Task: estimate the PBEsol result for InB3P2As2 (Cm) (remark: without LO-TO splitting).
Answer: maximum zone-center phonon frequency (no LO-TO splitting) 739 cm^-1

Task: estimate the PBEsol result for Ca2HfZrP4 (P2/m) (on the lattice of Sr2HfZrP4).
Answer: lowest zone-center optical phonon frequency (negative if imaginary) 76.41 cm^-1

Task: estimate the r2SCAN result for the copper silver cobalt bromide CuAgCoBr4 (I-4) (uniaxially strained by -1.5% along [110]).
Answer: mean atomic volume 27.6 Å^3/atom

Q: What does PBEsol give for α-PbO2-type CaCl2?
A: The mean atomic volume is 27.0 Å^3/atom.
Experimentally, CaCl2 (Pnnm) has a volume of 28.09 Å³/atom (diffraction).

Task: estimate the r2SCAN result for the calcium platinum gold phosphide Ca2PtAuP2 (P-6m2) (biaxially strained by +1.5% in the (001) plane).
Answer: density of states within about 0.2 eV of the Fermi energy 0.230 states/eV per atom, total energy per atom referenced to zero strain 3.347 meV atom⁻¹ and mean biaxial stress (tension positive) 1.739 GPa

Q: What does r²SCAN+SOC give for the strontium indium aluminum germanide SrInAlGe2 (P3m1)?
A: The calculated band gap is 0.00 eV.

Task: estimate the MACE-MPA-0 (machine-learned potential) result for the Nb-Mo-Ni compound Nb4Mo3Ni (Pmmm).
Answer: lowest zone-center optical phonon frequency (negative if imaginary) 90.92 cm^-1

Q: What does LDA give for the cesium titanium bromide Cs2TiBr6 (Fm-3m)?
A: The calculated band gap is 1.53 eV.
Experiment gives Cs2TiBr6 (Fm-3m) a band gap of 1.8 eV (quasi-direct).

Task: estimate the PET-OMAD-S (machine-learned potential) result for Hg2Zn3S2Te3 (R3m).
Answer: mean atomic volume 26.8 Å^3/atom

Task: estimate the PBEsol result for the Ta-Nb compound TaNb5 (Cmmm) (remark: without LO-TO splitting).
Answer: maximum zone-center phonon frequency (no LO-TO splitting) 189 cm^-1

Q: What does evGW0@PBEsol give for In2C3N6 (C2/m) (uniaxially strained by +1.5% along [100])?
A: The calculated band gap is 2.66 eV.

Q: What does r2SCAN give for Cs2Rb2NaLi3S4 (Fmm2)?
A: The density ρ is 3.233 g/cm³, the mean nearest-neighbour (NN) spacing is 2.849 Å, the a-axis lattice constant is 9.055 Å, the lattice constant b is 9.087 Å, the c lattice constant is 15.20 Å and the mean radius of the first coordination shell around the lithium site is 2.891 Å.

Q: What does PBEsol give for the K-Au-Bi compound K2AuBi (Cmcm)?
A: The mean atomic volume is 34.4 Å^3/atom.

Q: What does PBEsol give for fcc Ir (Fm-3m) ((111)-plane biaxial strain: +1.6%, cell clamped out of plane)?
A: The resistivity ρ at 300 K is 5.1 μΩ-cm.
When unstrained Ir (fcc, Fm-3m) is measured, the resistivity is 4.9 μΩ cm.

Task: estimate the r2SCAN result for Cu2HgSiSTe3 (Cm).
Answer: ΔHf -0.22 eV/atom

Task: estimate the PBEsol result for the Ni-Au compound NiAu3 (P4/mmm).
Answer: lowest zone-center optical phonon frequency (negative if imaginary) 75.76 cm^-1